Simulation summary

When the α-Sr2VO4(001) surface (12.6 Å thick film) is calculated with r2SCAN, the net moment is 0.1 μB/atom. We ran r2SCAN on the MnPdP(100) surface (P4/nmm, #129) (7.3 Å thick film) (remark: doubtful) and found that its density of states within about 0.2 eV of the Fermi level is 0.433 states/eV per atom. We ran optB88-vdW on ZrTiTe4 (P2/m) and found that its density of states within about 0.4 eV of the Fermi level is 0.474 states/eV per atom. When TbNi2P2 (I4/mmm, #139) is calculated with PBEsol, the lattice constant a is 3.804 Å, the lattice constant c is 9.389 Å, the density is 8.270 g/cm³, the mean distance to the nearest neighbour is 2.382 Å and the shortest distance between two atoms is 2.246 Å. Experimentally, it has a = 3.869, c = 9.361 Å.